| compound | space group | case | observed | method | remark | calculated minimum direct energy gap [eV] |
|---|---|---|---|---|---|---|
| α-potassium borohydride | F-43m, no. 216 | - | - | GW (G0W0@PBE) | - | 9.627 |
| 2H-LiNbS2 | P63/mmc, no. 194 | -1.2% uniaxial deformation along [11-20] | - | GW (G0W0@PBE) | - | 1.984 |
| lithium indium telluride (LiInTe2) | R3m, no. 160 | - | LiInTe2 (tetragonal, I-42d): band gap = 1.5 eV (direct) | r2SCAN meta-GGA | - | 0.369 |
| Zn2InGaO5 | P63/mmc, no. 194 | - | band gap = 3.23 eV (powder, optical gap) | HSE06@PBE | - | 3.095 |
| CdAs2O6 | P-31m | +1.5% biaxial strain in the (0001) plane | - | DFT (PBEsol) | doubtful | 2.110 |
| Sn2GeSiO8 | P2/m | -3% biaxial strain in the (001) plane, other dimensions held | - | HSE06 hybrid DFT | - | 4.255 |
| Nowotny–Juza lithium zinc phosphide | - | under biaxial strain of -2% in the (001) plane | - | DFT (PBEsol) | - | 1.739 |
| wurtzite boron nitride | - | (0001) in-plane biaxial strain of +3%, no out-of-plane cell relaxation | BN (hexagonal (layered), P63/mmc): smallest direct gap = 6.42 eV (film, 300 K, photocurrent excitation spectroscopy) | GFN1-xTB (tight binding) | - | 8.948 |
| ordered W0.5Mo0.5Se2 | - | sheet, +1.5% in-plane uniaxial strain perpendicular to the shortest lattice vector | - | HSEsol | - | 1.922 |
| GeSi2 | P-3m1, no. 164 | +2.4% uniaxial deformation along [1-100] | - | GW (G0W0@PBE) | - | 1.467 |
| WMoS2Te2 | Cm | +1.5% biaxial strain in the (100) plane, other dimensions held | - | GW (G0W0@PBEsol) | - | 1.346 |
| YSc4InN6 | Cm | +2% biaxial strain in the (100) plane, other dimensions held | - | r2SCAN meta-GGA | - | 1.019 |
| ordered Ge0.75Si0.25O2 | P2, no. 3 | under biaxial strain of -1% in the (001) plane | - | PBE0@PBE | - | 5.426 |
| InBNP | P3m1, no. 156 | under an applied pressure of 12 GPa | - | PBE0 | - | 1.580 |
| TiZr2O6 | Immm | - | - | HSE06 hybrid DFT | - | 3.328 |
| NaBiSn2O6 | P4mm, no. 99 | under an applied pressure of 3 GPa | - | PBE0@PBE | - | 4.670 |
| ordered ZnGa0.5In1.5O4 | R-3m, no. 166 | under biaxial strain of -2.4% in the (0001) plane | - | DFT-LDA | - | 1.478 |
| CdZnSe2 | P3m1 | - | CdZnSe2 (alloy, F-43m): band gap = 2.1 eV (experimental value quoted from Adachi's 2009 compilation) | HSE06@PBE | - | 1.448 |
| In2GaP3 | P3m1, no. 156 | +0.75% uniaxial deformation along [0001] | - | HSE06@PBE | - | 1.297 |
| ordered LiBa0.5Sr0.5F3 | P4/mmm, no. 123 | - | - | PBE0@PBE | - | 9.793 |
| Zn2SeTe | P3m1 | -1% biaxial strain in the (11-20) plane | unstrained ZnSe0.5Te0.5 (alloy, F-43m): band gap = 2.3 eV | HSE06 hybrid DFT | - | 1.260 |
| BaSnGe3O9 | P-6c2, no. 188 | under biaxial strain of +3.6% in the (10-10) plane | - | HSE06@PBE | - | 4.559 |
| ordered SrZr0.5Ti0.5O3 | I4/m, no. 87 | - | - | TPSS | - | 2.974 |
| TiSiO4 | F-43m | at 5 GPa | - | B3LYP | - | 6.505 |